Benchmark for SrGa2S4 (Fddd)

Static dielectric constant: calculated: RPBE 10.3; DFT (PBEsol) 9.4; PBE+D3 9.29; PBE0 8.66; revPBE+D3 9.15; r2SCAN meta-GGA 8.69; BLYP 10.4; revPBE 10.1; r²SCAN0 8.2; DFT (PBE) 9.69; B3LYP 9.24; HSE06 hybrid DFT 8.74; HSE06+D3 8.32; DFT-LDA 9.29 | lab: 14 (orthorhombic)
Band gap: calculated: SCAN 3.21 eV; RPBE 2.97 eV; optB88-vdW 2.71 eV; DFT (PBEsol) 2.78 eV; r²SCANh 3.93 eV; PBE0 4.71 eV; DD-RSH-CAM with spin-orbit coupling, on the r²SCAN structure 4.80 eV; PBE+D3 2.85 eV; AM05 2.88 eV; DFT-LDA 2.64 eV; r2SCAN meta-GGA 3.27 eV; BEEF-vdW 2.91 eV; HSE06 hybrid DFT 3.99 eV; DD-r²SCANH with spin-orbit coupling, on the r²SCAN structure 4.61 eV | lab: 3.93 eV (orthorhombic layered, powder, UV-vis-NIR diffuse reflectance); 4.4 eV (orthorhombic)